Simulation summary

orthorhombic lanthanum gallate
functional: LAK
bulk elastic modulus: 172 GPa
measured: bulk modulus = 172 GPa (isothermal equation of state from diffraction to 2.2 GPa)

jadarite (LiNaHSiB₃O₈)
functional: PET-OMat, Reuss's bound at 300 K, on a structure that the potential relaxed and DFT didn't
bulk elastic modulus: 51 GPa

chalcopyrite copper gallium telluride
functional: r2SCAN0
bulk elastic modulus: 56 GPa
measured: bulk modulus = 51.5 GPa (from speeds of sound)

body-centered tetragonal indium
functional: optB86b-vdW
bulk elastic modulus: 40 GPa
measured: bulk modulus = 41.1 GPa (300 K)

manganese metasilicate clinopyroxene
functional: DFT (PBE)
bulk elastic modulus: 54 GPa
measured: bulk modulus = 102 GPa (clinopyroxene P21/c)

orthorhombic aluminum tungstate
functional: PBE+U, Reuss's bound, as under hydrostatic pressure
bulk elastic modulus: 60 GPa

YAB (YAB)
functional: PBE+D3, Reuss's bound, as under hydrostatic pressure
bulk elastic modulus: 185 GPa

YAlO3 in Pnma
functional: vdW-DF-cx
bulk elastic modulus: 203 GPa
measured: bulk modulus = 192 GPa (isothermal equation of state from diffraction to 8.8 GPa)